Calculated properties

Crystal, Symmetry, Case, Functional, Remark, Result, lab value
W₃NiB₄, "Cm, monoclinic", -, DFT (r2SCAN), -, N(E) within ~0.2 eV of E_F 0.340 states/eV per atom, -
VCu₂LiSeS₃, "Cm, monoclinic", -, mBJ, doubtful, conduction-band effective mass 3.99 mₑ, -
epsilon-FeSi-type NiSi, -, -, PBEsol+DMFT, -, maximum PM-phase persistent d-shell moment 0.025 μB; largest equal-time local magnetic moment of any d shell 0.963 μB; mass enhancement factor 1.116, -
LuLaS₂, "R3m, rhombohedral", -, AM05, -, formation energy from the elements -1.9 eV per atom, -
Nb2MnVPt4, Cmmm, -, SevenNet-l3i5 (machine-learned potential), without LO-TO splitting, highest Γ-point phonon frequency 224 1/cm, -
PbSr₄Se₅, "I4/m, tetragonal", -, SevenNet-l3i5 (machine-learned potential), -, formation energy from the elements -1.8 eV per atom, -
Lu₂Ge₂O₇, "C2/m, monoclinic", -, DFT (r2SCAN), -, average volume per atom 14 Å³ per atom, Lu2Ge2O7 (P41212): volume 12.43 Å³/atom (diffraction)
AlIn₄P₄As, "Imm2, orthorhombic", -, BEEF-vdW, -, calculated minimum direct band gap 0.785 eV, -
Sn₄AuPtMg₂Ba₄, "Imm2, orthorhombic", -, hybrid DFT (HSE06), -, N(E) within ~0.4 eV of E_F 0.583 states/eV per atom, -
ZrPtAl, P-62m, -, hybrid DFT (HSE06), without LO-TO splitting, highest Γ-point phonon frequency 332 1/cm, -
Ga₃NiCu₂Zr₃, "P6̄2m, hexagonal", -, DFT-PBEsol, -, calculated electronic band gap 0.0 eV, -
Ag₄Cl₃Br, "Pm3̄m, cubic", -, vdW-DF-cx, -, formation energy from the elements -0.6 eV per atom, -
YLa₂MgN, "P4/mmm, tetragonal", -, AM05, without LO-TO splitting, highest Γ-point phonon frequency 339 1/cm, -
CsScS2O8, P-3m1, -, DFT-PBEsol, -, average volume per atom 17 Å³ per atom, -
GaTlSSe, "C2/m, monoclinic", -, DFT (LDA), doubtful: it includes the strain energy of another functional's geometry, formation energy from the elements -0.3 eV per atom, -
Zr₃Sc, "Pmm2, orthorhombic", -, DFT-PBEsol, -, bulk modulus B_0 88 GPa, -
L12 SnNi₃, -, -, DFT (r2SCAN), -, average volume per atom 13 Å³ per atom, volume 13.03 Å³/atom (diffraction)
GaAl₄NPAs₃, "Cm, monoclinic", -, PET-OMat-S (machine-learned potential), -, Voigt–Reuss–Hill shear modulus 45.41 GPa; polycrystalline Young's modulus (Hill) 113.9 GPa; highest phonon frequency at q = 0 for the cell used in the calculation 666.3 1/cm; mixing enthalpy with respect to Cm Ga₅NPAs₃ and Cm Al₅NPAs₃ 20.42 meV per atom; ν_H 0.254; empirically predicted hardness H_V 6.857 GPa, -
Al₅Nb₃As, "C2, monoclinic", -, hybrid DFT (HSE06), -, calculated electronic band gap 0.0 eV, -
Ca2Pb, Fm-3m, -, optB86b-vdW, -, average volume per atom 36 Å³ per atom, -
InAl2BAs4, P3m1, -, DFT-PBEsol, -, C44 29.91 GPa; ν_H 0.292; empirically predicted hardness H_V 5.297 GPa; isotropic aggregate V_P 5.109 km/s; polycrystalline transverse sound velocity 2.770 km/s; θ_D^el 329.6 K, -
double perovskite CaHe₂ZrF₆, -, -, DFT (r2SCAN), without LO-TO splitting, highest Γ-point phonon frequency 628 1/cm, -
GaAlNP, Pmc21, -, DFT (r2SCAN), -, unit-cell edge length a 3.515 Å; lattice parameter b 6.047 Å; lattice parameter c 5.683 Å; crystal density 3.896 g/cm^3; average distance from each atom to its closest neighbor 2.042 Å, -
Zn₃Cd₂Se₅, "I4̄m2, tetragonal", -, DFT (r2SCAN), -, lowest optical-branch frequency at the BZ center (negative for an imaginary mode) 37.66 1/cm; average electronic part of the relative permittivity 6.514; direction-averaged n(0) 2.552, -
CsRb2InI6, R3, -, DD-RSH-CAM, -, calculated electronic band gap 4.3 eV, -
SnSrBa₂O, "P4/mmm, tetragonal", -, DFT (r2SCAN), -, Voigt–Reuss–Hill shear modulus 30.16 GPa; polycrystalline Young's modulus (Hill) 73.19 GPa; highest phonon frequency at q = 0 for the cell used in the calculation 208.0 1/cm; mixing enthalpy with respect to Pm3̄m Ba₃SnO and Pm3̄m Sr₃SnO 23.38 meV per atom; ν_H 0.213; isotropic aggregate V_P 3.944 km/s, -
InAl4P3As2, Imm2, -2.4% biaxial strain in the (001) plane, hybrid DFT (HSE06), -, maximum first-shell bond length around aluminum 2.442 Å; ε_zz (z normal to the (001) plane) 2.325 %, -
AlInTe₃, "P2₁/m, monoclinic", -, DFT (LDA), -, calculated minimum direct band gap 0.485 eV, -
ZrRb₂Cl₂I₄, "C2/m, monoclinic", +1% biaxial strain in the (001) plane, PET-OMAD-S (machine-learned potential), without LO-TO splitting, highest Γ-point phonon frequency 308 1/cm, -
AlSc₂CaO, "P4/mmm, tetragonal", -, HSE12s, without LO-TO splitting, highest Γ-point phonon frequency 463 1/cm, -
Y₂C₃N₆, "C2/m, monoclinic", -, PET-MAD-S 1.6 (machine-learned potential), without LO-TO splitting, highest Γ-point phonon frequency 2043 1/cm, -
AgNa₂RbO₂, "Pnnm, orthorhombic", -, DFT-PBEsol, -, Voigt–Reuss–Hill shear modulus 17.71 GPa; polycrystalline Young's modulus (Hill) 45.17 GPa; ν_H 0.275; isotropic aggregate V_P 3.786 km/s; polycrystalline transverse sound velocity 2.108 km/s, -